FeCu2Ga4 (I4/mmm), on the lattice of FeCu2Al4
functional: r²SCAN
spin polarization P close to the Fermi level: -26.38 %
largest single-site spin moment (m_max): 1.786 μB

B1 ZnO, +0.5% uniaxial deformation along [001]
functional: r²SCAN
remark: without LO-TO splitting
highest optical phonon frequency at Γ: 247 cm⁻¹
experiment: unstrained ZnO (P63mc): highest zone-centre phonon 551.7 cm⁻¹ (single crystal, 10 K, inelastic neutron scattering)

AlGa3Sb2As2 (P3m1), at 4 GPa
functional: r²SCAN
a: 4.088 Å
c lattice constant: 13.52 Å
crystal density: 5.343 g/cc
average nearest-neighbor distance: 2.482 Å
Sb-site bond length averaged over the 4 nearest neighbours: 2.566 Å

InPd2Gd (Immm)
functional: PBEsol+U
electronic density of states near the Fermi level (within about 0.4 eV): 0.564 states/eV per atom
spin polarization P close to the Fermi level: 2.50 %
largest single-site spin moment (m_max): 6.930 μB

chalcopyrite AlCuTe2, (100) biaxial strain, ε = -1.5%
functional: MACE-MPA-0+D3(BJ) (machine-learned potential)
remark: without LO-TO splitting
highest optical phonon frequency at Γ: 312 cm⁻¹

Y2CaP (R-3m)
functional: MACE-MPA-0 (machine-learned potential)
ΔHf: -0.8 eV atom⁻¹

NiMoZrHf (P4mm)
functional: PET-OMat-S (machine-learned potential)
average volume per atom: 17 Å^3/atom

SbRh3 (Pm-3m), under biaxial strain of +2.4% in the (001) plane, other dimensions fixed
functional: HSE
remark: without LO-TO splitting
highest optical phonon frequency at Γ: 223 cm⁻¹

MoCs2F5 (P4/mmm), under biaxial strain of +1.5% in the (001) plane, other dimensions fixed
functional: PET-OMat-S (machine-learned potential)
remark: not the ground state; without LO-TO splitting
highest optical phonon frequency at Γ: 498 cm⁻¹

Ru2SrO6 (P-31m), shear strain of +1.5% between the [1-100] and [0001] directions
functional: r²SCAN
remark: without LO-TO splitting
highest optical phonon frequency at Γ: 669 cm⁻¹
experiment: unstrained Ru2SrO6 (layered hexagonal, Ru honeycomb, P-31m): highest zone-centre phonon 632.5 cm⁻¹ (powder, 300 K, polarized Raman)

CoGe2 (Cmce), +3% biaxial strain in the (100) plane
functional: DFT-LDA
average volume per atom: 14 Å^3/atom

trigonal BaSi2, (10-10) biaxial strain, ε = -1.5%
functional: SevenNet-0 (machine-learned potential)
strain energy: 0.853 meV/atom
average in-plane stress (tensile positive): -0.328 GPa

InGa4P5 (R3m)
functional: GGA-PBEsol
remark: without LO-TO splitting
highest optical phonon frequency at Γ: 382 cm⁻¹

L10 TiGa (P4/mmm)
functional: PET-MAD-S 1.6 (machine-learned potential)
average volume per atom: 15 Å^3/atom

NbTaAg2Cs4Se8 (F222)
functional: r²SCAN
electron effective mass m*: 3.07 m_0

Sn2Cu2ScCa (P-3m1)
functional: HSE
average volume per atom: 21 Å^3/atom

TiHf2SiO8 (I-4m2)
functional: mBEEF
average volume per atom: 11 Å^3/atom

Au4AgBa2Sb3 (P-4m2)
functional: HSE
average volume per atom: 26 Å^3/atom

RhCa3Sr (Pm-3m)
functional: GGA-PBEsol
calculated bandgap: 0.0 eV

GaNi2Y2 (Immm), under biaxial strain of +1.5% in the (001) plane, other dimensions fixed
functional: r²SCAN
minimum optical phonon frequency ω_min at the Γ point (imaginary modes negative): 120.9 cm⁻¹

Al4GaN2P3 (I-4m2)
functional: PET-OMat-S (machine-learned potential)
minimum optical phonon frequency ω_min at the Γ point (imaginary modes negative): 91.84 cm⁻¹

ordered NbGa0.5Al1.5 (R-3m), pressure: 3 GPa
functional: MACE-MPA-0 (machine-learned potential)
minimum optical phonon frequency ω_min at the Γ point (imaginary modes negative): 85.21 cm⁻¹

ZrFe5 (F-43m), at 5 GPa
functional: r²SCAN
a: 6.811 Å
crystal density: 7.789 g/cc
average nearest-neighbor distance: 2.539 Å
Zr-site bond length averaged over the 16 nearest neighbours: 2.856 Å

Ti2MgO4 spinel (Fd-3m), -1% uniaxial deformation along [001]
functional: GGA-PBEsol
remark: without LO-TO splitting
highest optical phonon frequency at Γ: 647 cm⁻¹